First-principles data

Formula & Symmetry & Theory & Result & measured \\
\hline
LiAlSe2 & I-42d & HSE06 hybrid DFT & theoretical Eg (direct) 3.97 eV & LiAlSe2 (Pna21): band gap = 3.6 eV (powder, optical band gap) \\
lithium aluminum disulfide & Pna21, orthorhombic & HSE06 hybrid DFT & theoretical Eg (direct) 5.39 eV; ρ 2.05 g cm⁻³; formation energy ΔEcp relative to the most competing phases -84 meV/atom & - \\
sodium lithium phosphide NaLi2P & Fm-3m, cubic & HSE06 hybrid DFT & theoretical Eg (direct) 3.20 eV & - \\
magnesium zinc arsenide Mg3Zn3As4 & P3m1, trigonal & HSE06 hybrid DFT & theoretical Eg (direct) 1.56 eV & - \\
cubic lead scandium niobate & - & r2SCANh & theoretical Eg (direct) 3.70 eV; ρ 8.07 g cm⁻³; formation energy ΔEcp relative to the most competing phases 49 meV/atom & Pb2ScNbO6 (alloy, Pm-3m): band gap = 3.2 eV (optical absorption edge) \\
KNaCu2O4 & Pmmn & HSE06 hybrid DFT & theoretical Eg (direct) 3.12 eV & - \\
beta-zirconium nitride bromide & - & r2SCAN+rVV10 & theoretical Eg (direct) 2.33 eV & - \\
yttrium metaborate & Ibam, orthorhombic & HSE06 hybrid DFT & theoretical Eg (direct) 7.20 eV & - \\
MgGa2ZrN4 & P-3m1 & HSE06 hybrid DFT & theoretical Eg (direct) 2.33 eV & - \\
Na2SiSe3 & C2/m & HSE06 hybrid DFT & theoretical Eg (direct) 2.68 eV & - \\
cesium niobium oxide Cs3NbO4 & Imm2, orthorhombic & HSE06 hybrid DFT & theoretical Eg (direct) 5.01 eV & - \\
lithium tetraselenophosphate & P-43m, cubic & HSEsol & theoretical Eg (direct) 1.58 eV; ρ 3.39 g cm⁻³; formation energy ΔEcp relative to the most competing phases 81 meV/atom & - \\
LaYSc2O6 & Pmn21 & GGA-PBE & theoretical Eg (direct) 4.15 eV & - \\
sodium lithium magnesium fluoride NaLiMg2F6 & Immm, orthorhombic & HSE06 hybrid DFT & theoretical Eg (direct) 9.47 eV & - \\
barium scandium uranium oxide Ba2ScUO6 & Fm-3m, cubic & r2SCAN+U & theoretical Eg (direct) 2.81 eV & - \\
magnesium thorium fluoride MgThF6 & Fm-3m, cubic & PBE0 & theoretical Eg (direct) 9.97 eV; ρ 4.08 g cm⁻³; formation energy ΔEcp relative to the most competing phases 51 meV/atom & - \\